With PET-OMAD-S (machine-learned potential), we obtain for TaAl (space group C2/m, monoclinic) a V/N of 16.5 Å3/atom.

Calculations on Cu2FeSnS4 (space group Fmm2) (+1.12% shear strain between [010] and [100]) with r2SCAN meta-GGA yield a net magnetic moment μ of 0.00 μ_B/atom.

With LAK, we obtain for a two-dimensional (2D) nanosheet of molybdenum disulfide a CBM depth below vacuum of 4.18 eV.

Calculations on Hf2TiVO8 (space group Pm, monoclinic) ((010)-plane biaxial strain: +2.25%, cell clamped out of plane) with DFT (PBEsol) yield a net magnetic moment μ of 0.08 μ_B/atom.

Calculations on NbZr2Mo3N6 (space group P3m1) with revPBE (remark: doubtful) yield a net magnetic moment μ of 0.05 μ_B/atom.

Calculations on K2TaNbS6 (space group P4/mmm, tetragonal) with WC yield a ΔH_f of -1.14 eV atom⁻¹.

With SevenNet-0 (machine-learned potential), we obtain for YMoSi (space group P4/nmm, tetragonal) (remark: doubtful: the cell is unstable against strain in DFT) a G_Hill of 26.58 GPa, a Young's modulus (Voigt–Reuss–Hill average) of 72.21 GPa, an elastic constant C11 of 106.4 GPa, an elastic constant C12 of 85.13 GPa, an elastic constant C13 of 62.29 GPa and an elastic constant C33 of 132.3 GPa.

Calculations on cubic lanthanum aluminate (uniaxial strain ε = -2% along [110]) with DFT (PBE) (remark: without LO-TO splitting) yield a highest optical phonon frequency at Γ of 677 cm^-1.

Calculations on SiSn (space group Iba2) with rSCAN yield a calculated energy gap of 0.00 eV.

With DFT (PBEsol), we obtain for B4AlNAs4 (space group R3m, rhombohedral) an elastic constant C13 of 46.71 GPa, an elastic constant C33 of 339.6 GPa, an elastic constant C44 of 93.73 GPa, a Poisson's ratio (Voigt–Reuss–Hill average) of 0.184, a longitudinal sound velocity v_l (polycrystalline) of 7.853 km/s and a v_t (polycrystal) of 4.887 km/s.

Calculations on a two-dimensional (2D) nanosheet of vanadium ditelluride with DFT (PBE) (remark: without LO-TO splitting) yield a highest optical phonon frequency at Γ of 289 cm^-1.

With r2SCAN meta-GGA, we obtain for hexagonal close-packed lutetium a D_calc of 10.02 g/cm³, an average distance from each atom to its closest neighbor of 3.396 Å, a unit-cell parameter a of 3.503 Å, a c lattice constant of 5.455 Å and a ⟨d_NN⟩ (Lu site, 12-fold coordination) of 3.450 Å. Experimentally, Lu (P63/mmc) has a density of 9.84 g/cm³ (hcp) and a = 3.503, c = 5.551 Å (α, hcp).

With SevenNet-0 (machine-learned potential), we obtain for perovskite europium titanate (space group Pm-3m, cubic) ((110)-plane biaxial strain: +1.2%) a V/N of 12.4 Å3/atom. Experimentally, unstrained EuTiO3 (Pm-3m) has a volume of 11.91 Å³/atom (diffraction).

Calculations on K2MnCoF6 (space group P4/mmm, tetragonal) with DFT (PBEsol) (remark: not the ground state) yield a ΔH_f of -2.32 eV atom⁻¹.

With r2SCAN meta-GGA, we obtain for sulvanite-type copper tantalum telluride (remark: without LO-TO splitting) a highest optical phonon frequency at Γ of 224 cm^-1.

Calculations on LiAuSb (space group P-43m, cubic) with r2SCAN meta-GGA yield a near-Fermi-level density of states (DOS, window half-width ≈ 0.4 eV) of 0.433 states/eV per atom and a ΔE vs. F-43m order of 95.98 meV/atom.

Calculations on GaAlAs2 (space group Cm) (+1.6% biaxial strain in the (100) plane) with PET-MAD-S 1.6 (machine-learned potential) yield an energy relative to the unstrained structure of 5.688 meV/atom and an avg. in-plane stress (+ = tension) of 2.419 GPa.

Calculations on silica (space group C222_1, orthorhombic) (uniaxial strain ε = +2% along [001]) with WC yield a V/N of 16.0 Å3/atom. Measurements on unstrained SiO2 (C2221) find a volume of 15.08 Å³/atom (diffraction).

With DFT-LDA, we obtain for arsenic triiodide (space group R-3, rhombohedral) a calculated energy gap of 2.06 eV. Experimentally, AsI3 (R-3) has a band gap of 2.31 eV (90 K, indirect, optical absorption).

Calculations on NaZn2Ta3O10 (space group P4/mmm, tetragonal) with BLYP (remark: doubtful: it includes the strain energy of another functional's geometry) yield a ΔH_f of -2.33 eV atom⁻¹.

Calculations on NaTl-type LiCd (space group Fd-3m, cubic) with r2SCAN meta-GGA yield a min. optical phonon freq. at Γ (imag. as negative) of 114.7 cm^-1.

Calculations on a two-dimensional (2D) nanosheet of AlGa5Se6 (-1.5% in-plane biaxial strain) with DFT (PBEsol) (remark: doubtful) yield an ionization potential of 5.86 eV.

With WC, we obtain for Zr2NO (space group R-3m, rhombohedral) (at a pressure of 7.5 GPa) a calculated energy gap of 0.00 eV.

Calculations on SnWSe5 (space group I4mm) with DFT (PBE) yield a near-Fermi-level density of states (DOS, window half-width ≈ 0.2 eV) of 0.432 states/eV per atom.